When Ca1 O3 Ti1 (Pnma) is measured, the volume is 11.18 Å³/atom (diffraction). When Ca1 O3 Ti1 [R3m] is calculated with rigid-ion Morse (force field) (remark: doubtful), the volume is 11.4 A^3/atom. When Ge1 Hf2 [I4/mcm] (under biaxial strain of +3% in the (100) plane) is calculated with GGA-PBE, the volume is 20.3 A^3/atom. When Al2 La1 Ni1 [Cmmm] (under biaxial strain of +0.75% in the (001) plane) is calculated with GGA-PBEsol, the volume is 20.0 A^3/atom. When Au2 Co1 Cu3 Gd3 [R$\bar{3}$] is calculated with PBE+U, the volume is 19.8 A^3/atom.